According to r2SCAN, ScAg3Hg4 in Im-3m has a volume of 20.4 Å³/atom.
According to r2SCAN+rVV10, CsCo3Ge4 in R-3m has a volume of 23.1 Å³/atom.
At the r2SCAN level, Co4Ni4PtAl in Cmmm shows a volume of 11.4 Å³/atom.
According to r2SCAN, Li15Al16O32 in R-3m has a volume of 8.1 Å³/atom.
At the r2SCAN level, InGaF4 in P21/c shows a volume of 14.5 Å³/atom.
According to r2SCAN, As2O5 in P41212 has a volume of 12.3 Å³/atom. In experiments on As2O5 (P212121), the volume is 12.07 Å³/atom (diffraction).
At the r2SCAN level, PaVSiO7 in P2_13 shows a volume of 18.4 Å³/atom.
At the r2SCAN level, Rh2ZnTe in P4/nmm shows a volume of 19.5 Å³/atom.